Computed values

HSE06 hybrid DFT run on moschelite (HgI) (space group I4/mmm) finished: calculated VBM–CBM gap = 2.18 eV [lab value: band gap 2.37 eV (at 300 K, by optical absorption, on a single crystal)]
HSE06 hybrid DFT run on Bi2YbO4Cl (space group P4/mmm) finished: calculated VBM–CBM gap = 2.47 eV
r2SCAN meta-GGA run on NiRu3P8 (space group P2/m) finished: calculated VBM–CBM gap = 0.00 eV
r2SCAN+rVV10 run on BiMgY2 (space group P4/mmm) finished: calculated VBM–CBM gap = 0.00 eV